Computed values

Calculations on cubic In4LaY (F-43m, cubic) with GGA-PBEsol yield a calculated bandgap of 0.00 eV. With GGA-PBEsol, we obtain for rhombohedral CoNi (R-3m, rhombohedral) a calculated bandgap of 0.00 eV. Calculations on orthorhombic TaMo2VSi4 (Pmm2, orthorhombic) with HSE yield a calculated bandgap of 0.00 eV. Calculations on cubic HgPb3Se4 (P-43m, cubic) with r²SCAN yield a calculated bandgap of 0.00 eV. Calculations on trigonal Zr2TiVN4 (P3m1, trigonal) with HSE yield a calculated bandgap of 0.00 eV. Calculations on orthorhombic HfGe2TiO8 (Cmmm, orthorhombic) with DD-PBE0 yield a calculated bandgap of 3.22 eV. Calculations on Ca2RuIrGaSi (Pmm2) with LAK yield a calculated bandgap of 0.00 eV. With WC, we obtain for SrPdH6 (R-3m) a calculated bandgap of 1.78 eV. Calculations on ScAlF6 (R-3) with HSE yield a calculated bandgap of 9.29 eV. With HSE, we obtain for beta-MoSi2 (P6222, hexagonal) (+1.8% shear deformation between [1-100] and [0001]) a calculated bandgap of 0.53 eV. Calculations on tetragonal YPt2NiB (P4/mmm, tetragonal) with PBEsol+DMFT yield a calculated bandgap of 0.00 eV. With HSE, we obtain for SrZrRh2 (P4/mmm) a calculated bandgap of 0.00 eV. Calculations on Lu2O2S (P63/mmc) (on the lattice of Sc2O2S) with HSE yield a calculated bandgap of 4.32 eV. Experiment gives unstrained Lu2O2S (P-3m1) a band gap of 4.48 eV (powder, diffuse reflectance). With RS-DDH, we obtain for rhombohedral Ba3NiO4 (R-3c, rhombohedral) a calculated bandgap of 3.60 eV. With r²SCAN, we obtain for tetragonal ordered HfTe0.75Se0.25 (I4mm, tetragonal) a calculated bandgap of 0.00 eV. Calculations on orthorhombic NaTl3Br4 (Cmmm, orthorhombic) with DSH yield a calculated bandgap of 3.48 eV.